Computed values

HSE06+D3(BJ) predicts that α-diarsenic tritelluride (space group C2/m, no. 12) has a volume per atom of 27 Å³/atom. In experiments on As2Te3 (C2/m), the volume is 28.35 Å³/atom (300 K, diffraction).
DFT (r2SCAN) predicts that CuPt-ordered InGaP2 (space group R3m, no. 160) (+3% (10-10) biaxial strain) has a volume per atom of 24 Å³/atom.
DFT (r2SCAN) gives calcium magnesium dioxide (CaMgO2) (space group Pmmn, no. 59) a volume per atom of 12 Å³/atom.
PET-MAD-S 1.6 (machine-learned potential) gives Ni2B (space group I4/mcm) (-1% biaxial strain in the (001) plane) a volume per atom of 8 Å³/atom. When unstrained Ni2B (I4/mcm) is measured, the volume is 8.82 Å³/atom (diffraction).
hybrid DFT (HSE06) predicts that intermetallic LaPtSn (space group P-6m2, no. 187) has a volume per atom of 25 Å³/atom. Experimentally, LaPtSn (Pnma) has a volume of 23.63 Å³/atom (diffraction).
r2SCAN+SOC gives francium cesium platinum hydride (Fr3CsPt2H4) (space group Amm2, no. 38) (+3% (100) biaxial strain) a volume per atom of 29 Å³/atom.
optPBE-vdW predicts that GaCl2I (space group C2/m, no. 12) (at a pressure of 6 GPa) has a volume per atom of 26 Å³/atom.
HSE12 gives intermetallic Pt3Rh (space group Pm-3m, no. 221) a volume per atom of 15 Å³/atom.
PET-MAD-S 1.6+D3(BJ) (machine-learned potential) predicts that HfSi2GeO8 (space group Immm) has a volume per atom of 9 Å³/atom.
rev-vdW-DF2 gives Sc2InBN4 (space group R3m, no. 160) a volume per atom of 10 Å³/atom.
PET-OMat-S (machine-learned potential) predicts that intermetallic TiTa2Mo (space group F-43m, no. 216) has a volume per atom of 17 Å³/atom.
DFT (PBEsol) gives Sc2AsPSe6Te2 (space group P1) a volume per atom of 27 Å³/atom.
HISS gives In6P3AsSb2 (space group P3m1) (-0.5% uniaxial strain along [1-100]) a volume per atom of 28 Å³/atom.
hybrid DFT (HSE06) predicts that rubidium cesium rhodium fluoride (Rb2CsRhF6) (space group Fm-3m, no. 225) has a volume per atom of 21 Å³/atom.
DFT (LDA) gives intermetallic K2Pt (space group Fm-3m, no. 225) a volume per atom of 32 Å³/atom.
hybrid DFT (HSE06) gives Nb5Zn (space group Cmmm) a volume per atom of 17 Å³/atom.
vdW-DF2 gives NbSeS (space group Pm, no. 6) a volume per atom of 24 Å³/atom.
hybrid DFT (HSE06) gives cesium zinc fluoride (Cs2ZnF5) (space group P4/mmm, no. 123) (+1% (001) biaxial strain) a volume per atom of 22 Å³/atom.
DFT (PBEsol) predicts that Pb4SSe2Te (space group R3m, no. 160) (at a pressure of 2 GPa) has a volume per atom of 28 Å³/atom.
hybrid DFT (HSE06) gives CoSnSi (space group P21/m) a volume per atom of 15 Å³/atom.
PET-OMAD-S (machine-learned potential) predicts that barium cadmium platinum silicide (BaCd2PtSi) (space group I4mm, no. 107) has a volume per atom of 23 Å³/atom.
vdW-DF3-opt2 gives TiNbVW (space group F-43m) (+0.75% biaxial strain in the (001) plane) a volume per atom of 16 Å³/atom.
hybrid DFT (HSE06) predicts that tantalum aluminum gallium germanide (Ta8AlGaGe2) (space group P422, no. 89) (+1.2% (001) biaxial strain) has a volume per atom of 17 Å³/atom.
DFT (r2SCAN) gives AgLaO2 (space group P63/mmc) a volume per atom of 16 Å³/atom.
HSEsol gives intermetallic NbV2Au9 (space group P-3m1, no. 164) a volume per atom of 17 Å³/atom.
DFT (PBEsol) gives KAs4O6I (space group P6/mmm, no. 191) a volume per atom of 18 Å³/atom. When it is measured, the volume is 18.35 Å³/atom (diffraction).
DFT (PBEsol) predicts that intermetallic PtAu2Hg (space group Cmm2, no. 35) has a volume per atom of 17 Å³/atom.
DFT (PBEsol) predicts that Cd2Mg3ZnTe6 (space group P1) has a volume per atom of 33 Å³/atom.
DFT (LDA) gives KNa5H4F2 (space group Cm, no. 8) a volume per atom of 13 Å³/atom.
DFT (LDA) gives double perovskite MgLa2GeO6 (at a pressure of 10 GPa) a volume per atom of 11 Å³/atom.
HSE12+SOC predicts that Nb3Mo2 (space group I4/mmm) has a volume per atom of 17 Å³/atom.
rVV10 gives CaAgSCl (space group R3m) a volume per atom of 24 Å³/atom.